We ran PBE on the (110) chalcopyrite CuInSe$_2$ surface [I$\bar{4}$2d] (6.1 Å slab) and found that its ionization potential is 4.91 eV. In experiments on CuInSe2 (I-42d), the ionisation energy is 5.65 eV (single crystal, (011) face, photoelectron spectroscopy).